{"formula": "FePtNi2", "sg": "Pmm2, #25", "xc": "MACE-MPA-0 (machine-learned potential)", "compression modulus [GPa]": 213}
{"formula": "Sc2AlGaN4", "sg": "Cm, #8", "xc": "PBEsol", "compression modulus [GPa]": 216}
{"formula": "fcc lanthanum metal", "xc": "r2SCAN", "compression modulus [GPa]": 22, "experiment": "bulk modulus 24.8 GPa (fcc)"}
{"formula": "boron antimonide", "sg": "P63/mmc, #194", "case": "at 3 GPa", "xc": "rev-vdW-DF2", "compression modulus [GPa]": 69}
{"formula": "PbFe2TiO6", "sg": "R3", "xc": "SevenNet-l3i5 (machine-learned potential)", "compression modulus [GPa]": 133}
{"formula": "TaTi3C4", "sg": "Pm-3m, #221", "xc": "PBEsol", "compression modulus [GPa]": 293}
{"formula": "Cd4Zn3Se7", "sg": "Imm2, #44", "xc": "Stillinger-Weber (force field)", "compression modulus [GPa]": 61}
{"formula": "L12 NiAu3", "sg": "Pm-3m, #221", "xc": "PET-OMat-S (machine-learned potential)", "compression modulus [GPa]": 147}
{"formula": "Ga4TeSeS2", "sg": "P3m1, #156", "xc": "PBE+D3(BJ)", "compression modulus [GPa]": 32}
{"formula": "rock-salt magnesium selenide", "xc": "PBEsol", "compression modulus [GPa]": 65, "experiment": "bulk modulus 62.8 GPa (powder, energy-dispersive X-ray diffraction under pressure)"}
{"formula": "Bi2TeSe", "sg": "P3m1", "xc": "MACE-MPA-0+D3(BJ) (machine-learned potential)", "compression modulus [GPa]": 43}
{"formula": "α-caesium lead chloride", "case": "at 2 GPa", "xc": "PET-MAD-S 1.6+D3(BJ) (machine-learned potential)", "compression modulus [GPa]": 34, "experiment": "CsPbCl3 (cubic perovskite, Pm-3m) at ambient pressure: bulk modulus 20.5 GPa (323 K, adiabatic, from single-crystal constants, pulse ultrasonic elastic constants)"}
{"formula": "hafnium(III) nitride", "sg": "P63/mmc, #194", "xc": "MACE-MPA-0 (machine-learned potential)", "compression modulus [GPa]": 271, "experiment": "HfN (rock salt, Fm-3m): bulk modulus 306 GPa"}
{"formula": "KC", "sg": "I41/acd", "xc": "PBEsol", "compression modulus [GPa]": 22}
{"formula": "B2PN", "sg": "P-4m2, #115", "xc": "r2SCAN", "compression modulus [GPa]": 231}
{"formula": "L12 TaRh3", "sg": "Pm-3m", "xc": "vdW-DF-cx", "compression modulus [GPa]": 295}